PET-OMAD-S (machine-learned potential) run on B2 ScZn finished: mean atomic volume = 18.0 Å³/atom; vs expt.: volume 18.80 Å³/atom (diffraction)
PBEsol run on HfRu3B in Pm-3m (remark: without LO-TO splitting) finished: highest-frequency Γ mode without LO–TO splitting = 655 1/cm
MS-PBEl run on Sc8Zr2ZnHg in I4/mmm (remark: doubtful: it includes the strain energy of another functional's geometry) finished: E_form = -0.14 eV/atom
PET-OMat-S (machine-learned potential) run on Ti2TaMoC4 in P2/m finished: softest optical mode frequency at q = 0 (negative if unstable) = 113.2 1/cm
PET-OMat-S (machine-learned potential) run on NiIr5 in P-6m2 finished: G_VRH = 119.0 GPa, E_VRH = 316.6 GPa, C11 = 530.7 GPa, C12 = 208.0 GPa, C13 = 201.5 GPa, C33 = 511.6 GPa
PBEsol run on CuNiO2 in C2/m, +1% biaxial strain in the (001) plane finished: mean atomic volume = 9.4 Å³/atom
r2SCAN run on LaTi2Zn in P4mm finished: mean density of states in a window of roughly ±0.2 eV centred on EF = 1.050 states/eV per atom, Fermi-surface average of vF = 3.065 10⁵ m/s, isotropically averaged Drude plasma energy = 4.095 eV, basal-plane Drude plasma energy ħω_p = 4.486 eV, Drude plasma frequency for light polarized along c = 3.172 eV, direction-averaged resistivity scaling figure of merit (ρ0λ) = 10.65 10⁻¹⁶ Ω m²
r2SCAN+SOC run on Y2Pt3Zn in R-3m finished: E_form = -1.09 eV/atom
HSE06 run on Pb2Mg2SeSTe2 in Pm finished: calculated E_gap = 1.21 eV
mBEEF run on Nb3Mo5 in Im-3m finished: mean density of states in a window of roughly ±0.2 eV centred on EF = 0.476 states/eV per atom
rev-vdW-DF2 run on YCdInO4 in R3m finished: calculated E_gap = 0.98 eV
r2SCAN+SOC run on Ba2Au3Ga in Pmm2 finished: mean density of states in a window of roughly ±0.2 eV centred on EF = 0.541 states/eV per atom